{"compound": "LiAgP₂Te₆", "space_group": "C2", "method": "DFT (PBE)", "computed Eg [eV]": 0.00}
{"compound": "Ta₃W₂C₅", "space_group": "R3̄m", "system": "at a pressure of 4 GPa", "method": "DFT (PBEsol)", "atomic volume [Å³ per atom]": 10.6}
{"compound": "Pt₅NiGe₂Si₂", "space_group": "Cm", "method": "DFT-LDA", "DOS at the Fermi level [states/eV per atom]": 0.385}
{"compound": "CdSb (cadmium monoantimonide)", "space_group": "Pbca", "method": "DFT (PBE)", "atomic volume [Å³ per atom]": 30.3, "experiment": "volume 28.46 Å³/atom (diffraction)"}
{"compound": "Mo₆SnS₈ Chevrel phase", "system": "+0.8% biaxial strain parallel to (101̄0)", "method": "GFN1-xTB (tight binding)", "atomic volume [Å³ per atom]": 18.9, "experiment": "unstrained Mo6SnS8 (R-3): volume 18.43 Å³/atom (diffraction)"}
{"compound": "Hf₂NbSe₆", "space_group": "Immm", "method": "DFT (PBE)", "ΔEf [eV/atom]": -0.73}
{"compound": "ordered In₀.₇₅Ga₀.₂₅P", "space_group": "Cm", "system": "uniaxial strain ε = +1% along [001]", "method": "HSE06@PBE", "computed smallest direct gap [eV]": 1.255, "experiment": "In0.75Ga0.25P (P63mc): band gap 1.6 eV (nanostructure, 10 K, photoluminescence assigned to band-to-band emission)"}
{"compound": "1T-nickel ditelluride", "space_group": "P3̄m1", "method": "rev-vdW-DF2", "in-plane ρ0 × λ (⊥ c) [10⁻¹⁶ Ω m²]": 12.30, "product of resistivity and electron mean free path along the c direction [10⁻¹⁶ Ω m²]": 12.61}
{"compound": "hexagonal BaTiS3", "space_group": "P63/mmc", "system": "at 1.5 GPa", "method": "SevenNet-0 (machine-learned potential)", "atomic volume [Å³ per atom]": 22.8, "experiment": "BaTiS3 (P63/mmc) at ambient pressure: volume 22.92 Å³/atom (diffraction)"}
{"compound": "alpha-trisilicon tetranitride", "system": "(0001) in-plane biaxial strain of -2.25%, no out-of-plane cell relaxation", "method": "GLLB-SC", "computed Eg [eV]": 8.00, "experiment": "unstrained Si3N4 (P31c): optical gap 5.6 eV (powder, diffuse reflectance edge)"}
{"compound": "Rb₂PtCl₄ (rubidium tetrachloroplatinate(II))", "space_group": "P4/mmm", "method": "GW (G0W0 from PBE)", "computed Eg [eV]": 4.61}
{"compound": "FeZn₃Ni₃Ge", "space_group": "P4mm", "method": "PBE+rVV10L", "remark": "doubtful: it includes the strain energy of another functional's geometry", "ΔEf [eV/atom]": -0.07}
{"compound": "AgNdO₂", "space_group": "I4₁/amd", "method": "SevenNet-0 (machine-learned potential)", "ΔEf [eV/atom]": -2.08}
{"compound": "Fe₂Pt₃Pd₃", "space_group": "P4mm", "system": "in the Fe₂Pt₃Ni₃ lattice", "method": "DFT (PBE)", "density of states N(E) averaged over approximately EF ± 0.2 eV [states/eV per atom]": 0.995, "spin polarization near the Fermi level [%]": -46.04, "maximum atom-resolved spin moment [Bohr magnetons]": 3.067}
{"compound": "HfZrVN₃", "space_group": "P3m1", "system": "strained +6.75% in shear between [112̄0] and [0001]", "method": "r2SCAN meta-GGA", "remark": "doubtful", "density of states N(E) averaged over approximately EF ± 0.2 eV [states/eV per atom]": 0.500, "energy relative to the unstrained structure [meV per atom]": 29.46, "shearing stress [GPa]": 12.87}
{"compound": "NiCr₂S₄", "space_group": "Fd3̄m", "method": "LDA (VWN)", "density of states N(E) averaged over approximately EF ± 0.4 eV [states/eV per atom]": 0.575, "spin polarization near the Fermi level [%]": 52.92, "maximum atom-resolved spin moment [Bohr magnetons]": 2.317, "experiment": "NiCr2S4 (monoclinic, C2/m): ordered moment 2 μB (for Cr, neutron diffraction)"}